Simulation summary

PET-OMat-S (machine-learned potential) predicts that nickel silicide (NiSi) (No. 59) has an average volume per atom of 11.6 Å^3/atom. Experiment gives NiSi (Pnma) a volume of 12.15 Å³/atom (diffraction).
PBEsol gives Cd5Se2Te3 (I-4m2) an orientationally averaged effective hole mass (harmonic average) of 0.143 mₑ.
WC gives a sheet of CaSnSe2Te (on the lattice of PbSnSe2Te) (remark: doubtful) a work function Φ of 5.13 eV.
PET-OMat-S (machine-learned potential) gives Mn3Co6In2Sb (P-3m1) an E$_{form}$ of -0.03 eV atom⁻¹.
PBE gives indium gallium aluminum antimonide (InGa$_3$Al$_2$Sb$_6$) (No. 8) an average volume per atom of 31.1 Å^3/atom.
r2SCAN+rVV10 predicts that Al$_2$Ga$_2$AsSb$_3$ (No. 6) has a calculated min. direct gap of 0.496 eV.
PBEsol predicts that ruthenium cobalt nickel germanide (RuCoNi$_2$Ge$_4$) (No. 6) has a min. Ge–1NN distance of 2.296 Å and a distance from Ge to its farthest first-shell neighbor of 2.811 Å.
LDA predicts that CuGaO2 (P3m1) (remark: doubtful: it includes the strain energy of another functional's geometry) has an E$_{form}$ of -1.35 eV atom⁻¹.
PBEsol predicts that chalcopyrite MgSiN$_2$ (-1.6% uniaxial strain along [001]) has a calculated min. direct gap of 3.556 eV. Measurements on MgSiN2 (Pna21) find a smallest direct gap of 6.35 eV (film, optical transmittance).
PBE+D3(BJ) predicts that Mo$_2$Se$_3$Te (No. 156) (-1.2% biaxial strain in the (0001) plane) has an out-of-plane strain ε$_⊥$ for the (0001) orientation of 0.512 %.
GFN1-xTB (tight binding) predicts that cadmium bismuth telluride (CdBi$_4$Te$_7$) (No. 164) has a bulk modulus K of 72 GPa.
PBE gives barium aluminum vanadium oxide (Ba$_2$AlVO$_6$) (No. 25) a calculated min. direct gap of 1.165 eV.
r2SCAN predicts that rock-salt MgO has an average volume per atom of 9.2 Å^3/atom. In experiments on it, the volume is 9.35 Å³/atom (300 K, diffraction).
PBE predicts that lanthanum arsenide (LaAs) (No. 194) (started as wurtzite) has a bulk modulus K of 50 GPa. Measurements on LaAs (Fm-3m) find a bulk modulus of 92 GPa.
PET-OMat-S (machine-learned potential) gives Co7Fe3 (P3m1) an average volume per atom of 10.8 Å^3/atom.
PBE+D3(BJ) predicts that Mo$_2$W$_2$SSe$_7$ (No. 156) (-1.5% biaxial strain in the (0001) plane) has an average electron effective mass of 0.50 mₑ.
PBE gives tantalum tungsten carbide (Ta$_3$WC$_4$) (No. 166) (at 20 GPa) a calculated band gap E$_g$ of 0.00 eV.
MACE-MPA-0 (machine-learned potential) gives Pt (Fm-3m) (at 1.5 GPa) an average volume per atom of 15.6 Å^3/atom. Experimentally, Pt (Fm-3m) at ambient pressure has a volume of 15.09 Å³/atom (diffraction).
WC gives intermetallic TaAl (No. 221) an average volume per atom of 16.4 Å^3/atom.
PBEsol gives tantalum niobium oxide (Ta$_3$NbO$_{10}$) (No. 6) (+4.5% biaxial strain in the (100) plane) a distance from Nb to its farthest first-shell neighbor of 2.341 Å and an out-of-plane strain ε$_⊥$ for the (100) orientation of -3.041 %.
MS2 gives ZrGeO$_4$ (No. 31) an average volume per atom of 11.2 Å^3/atom. In experiments on ZrGeO4 (I41/a), the volume is 10.41 Å³/atom (diffraction).
PBEsol gives In2Ga2As3Bi (P3m1) an average volume per atom of 27.6 Å^3/atom.
r2SCAN predicts that Au (Fm-3m) has an average DOS within approximately ±0.2 eV of the Fermi level of 0.271 states/eV per atom, an average Fermi velocity of 14.23 10⁵ m/s, a G$_H$ of 19.13 GPa, a Hill Young's modulus E$_H$ of 55.12 GPa, an elastic modulus C$_{11}$ of 170.5 GPa and an elastic modulus C$_{12}$ of 147.7 GPa. Experimentally, it has a shear modulus of 27 GPa (fcc), a Young's modulus of 81 GPa (hard), a C11 of 201.6 GPa (single crystal, 0 K) and a C12 of 163.8 GPa (single crystal).
PBE predicts that Ge₅SSeTe₃ (Cm) (+3% [010] uniaxial strain) has an average electron effective mass of 0.19 mₑ.
PBEsol gives intermetallic ScTiCu$_2$ (No. 123) a lattice parameter along the a axis of 3.119 Å, a cell parameter along the c axis of 6.290 Å, a density of 5.970 g/cm^3, a nearest-neighbor distance averaged over all atoms of 2.661 Å, a min. Cu–1NN distance of 2.609 Å and a distance from Cu to its farthest first-shell neighbor of 3.119 Å.
MACE-MPA-0 (machine-learned potential) gives SnHfSi$_2$O$_8$ (No. 119) a G$_H$ of 90.90 GPa, a Hill Young's modulus E$_H$ of 237.6 GPa, an elastic modulus C$_{11}$ of 361.4 GPa, an elastic modulus C$_{12}$ of 69.27 GPa, an elastic modulus C$_{13}$ of 143.4 GPa and an elastic modulus C$_{33}$ of 444.5 GPa.
r2SCAN+rVV10 predicts that body-centered cubic Mo has an average DOS within approximately ±0.2 eV of the Fermi level of 0.559 states/eV per atom, an average Fermi velocity of 8.374 10⁵ m/s, a direction-averaged Drude plasma frequency of 8.676 eV and a direction-averaged ρλ of 6.239 10⁻¹⁶ Ω m². As measured, Mo (Im-3m) has a plasma energy of 7.2 eV (295 K, Drude fit). As measured, Mo (Im-3m) has a product of resistivity and mean free path of 7.7 10⁻¹⁶ Ω m² (film, 295 K, by Fuchs' model, Fuchs-Sondheimer fit of resistivity against thickness).
PET-MAD-S 1.6 (machine-learned potential) predicts that MgHgSeTe (No. 160) has an E$_{form}$ of -0.76 eV atom⁻¹.
PET-OMAD-S (machine-learned potential) predicts that Au$_4$NCl (No. 119) has an E$_{form}$ of 0.57 eV atom⁻¹.
PET-OMat-S (machine-learned potential) gives hafnium titanium oxide (HfTi$_3$O$_8$) (No. 12) (-0.8% uniaxial strain along [001]) an average volume per atom of 11.2 Å^3/atom.
PBE gives HfZrO4 (Pmmn) (+1% uniaxial strain along [010]) an energy difference ΔE with respect to the unstrained lattice of 0.702 meV per atom and a stress along the uniaxial loading direction (positive for tension) of 2.082 GPa.
PBE gives lanthanum tantalum oxide (LaTaO$_4$) (No. 115) an orientationally averaged effective hole mass (harmonic average) of 8.479 mₑ.